Simulation summary

monoclinic CuNiO₂ [C2/m] | PBEsol+SOC | magnetic moment per atom 0.24 μ_B/atom
orthorhombic Hg₃La₂Mg₄Zn [Amm2] | PET-OMat-S (machine-learned potential) | highest zone-center phonon frequency of the computed cell 262.3 cm-1
hexagonal Al₂Ni [P6̄2m] | AM05 | computed band gap Eg 0.00 eV
TiVCo2Sb2 [P-4m2] | r2SCAN | cell length a 4.119 angstrom | lattice parameter c 5.848 angstrom | density 7.703 g/cm3 | ⟨dNN⟩ 2.525 angstrom
tetragonal HgS₂Zn [I4̄2d] | r2SCAN | average electron effective mass 0.11 m_e
tetragonal CuGe₂PdSc [I4̄m2], (001) in-plane biaxial strain of -3.6% | rMS-RPBEl | average DOS within approximately ±0.2 eV of the Fermi level 0.369 states/eV per atom | strain-induced change in total energy 20.86 meV per atom | average of the two in-plane principal stresses (tension taken as positive) -5.643 GPa
monoclinic AgF₅Fr [C2/m], +2% (010) biaxial strain, out-of-plane dimension fixed | HISS | average DOS within approximately ±0.2 eV of the Fermi level 0.058 states/eV per atom
cubic cadmium gallate (CdGa₂O₄) [Fd3̄m], fixed CdIn₂O₄ cell | HSE06 | computed minimum direct band gap 2.227 eV
hexagonal CuSb [P6₃/mmc] | TM | average DOS within approximately ±0.2 eV of the Fermi level 0.427 states/eV per atom | ⟨vF⟩ 7.778 10⁵ m/s
tetragonal Be₂MgS₄Zn [P4̄2m], (001) in-plane biaxial strain of +2% | LDA | computed minimum direct band gap 2.954 eV
hexagonal Mo₃NiRh₂ [P6̄m2] | LDA (remark: doubtful: it includes the strain energy of another functional's geometry) | enthalpy of formation -0.02 eV atom⁻¹
Ir2CoAl3 [P4/mmm] | PBEsol | lowest ω_opt(Γ) (< 0 if imaginary) 99.63 cm-1
hexagonal Al₂CaNi₃ [P6/mmm] | LDA | average DOS within approximately ±0.4 eV of the Fermi level 0.441 states/eV per atom
rhombohedral Cd₅S₄Se [R3m] | r2SCAN | volume 26.1 Å³/atom
BiInS2 [R3m] | PET-OMat-S (machine-learned potential) | K0 24 GPa
monoclinic LaMo₂N₆Y [Pm], +2.4% uniaxial deformation along [001] | PBEsol (remark: doubtful) | relative permittivity εr (electronic contribution, averaged over directions) 8.168 | orientationally averaged refractive index in the long-wavelength limit 2.858
monoclinic Bi₄SSe₃Te₂ [Pm] | rVV10 | volume 31.4 Å³/atom
cubic In₃Mg [Pm3̄m] | mBEEF | computed band gap Eg 0.00 eV
orthorhombic Cu₃O₄Zn [Pmm2] | PBEsol+SOC | computed band gap Eg 0.00 eV
tetragonal Ag₂Ba₄CCo₂N [I4/mmm] | MACE-MPA-0 (machine-learned potential) | volume 25.1 Å³/atom
MgCd5S2Te4 [P3m1], at 3 GPa | TM | volume 29.1 Å³/atom
orthorhombic Ag₂GeHgSe₂Te₂ [Fmm2] | SG4 | enthalpy of formation -0.08 eV atom⁻¹
famatinite As₄Ga₃In, at 6 GPa | HSE06 | computed band gap Eg 1.50 eV; vs measured: In0.25Ga0.75As (alloy, F-43m): band gap = 1.18 eV (film, strained on GaAs, optical measurement)
rhombohedral MoS₆V₂ [R3̄], +1.6% uniaxial deformation along [112̄0] | LDA | average DOS within approximately ±0.2 eV of the Fermi level 0.583 states/eV per atom | strain-induced change in total energy 2.682 meV per atom | longitudinal stress in uniaxial tension (+) or compression (−) 2.893 GPa
La3CuSnSe7 [P63], -2.4% biaxial strain in the (0001) plane | MACE-MPA-0 (machine-learned potential) | volume 26.9 Å³/atom
Ni2CuIn [P4/mmm] | PBEsol | average DOS within approximately ±0.2 eV of the Fermi level 0.355 states/eV per atom | ⟨vF⟩ 4.282 10⁵ m/s | G_Hill 71.27 GPa | isotropic Young's modulus in the Voigt–Reuss–Hill (VRH) scheme 187.0 GPa | elastic stiffness c11 231.6 GPa | elastic stiffness c12 122.5 GPa
monoclinic Ag₂PbS₂Se₂Si [C2] | LDA | mh* (harmonic average over directions) 0.540 m_e
trigonal P₂TiW [P3̄m1] | PBEsol (remark: doubtful) | polarization-averaged intraband plasma energy 3.232 eV | ab-plane unscreened plasma frequency 3.354 eV | ωp ∥ c 2.971 eV
orthorhombic silicon carbide (SiC) [Amm2] | MS1 | volume 11.1 Å³/atom; vs measured: SiC (R3m): volume = 10.33 Å³/atom (diffraction)
tetragonal K₂N₄TiW [I4̄] | r2SCAN | mh* (harmonic average over directions) 0.896 m_e
monoclinic HfO₈Si₃ [C2/m] | PBEsol | K0 273 GPa
triclinic Br₅ClCsSbZn [P1] | PBEsol (remark: doubtful) | mh* (harmonic average over directions) 6.078 m_e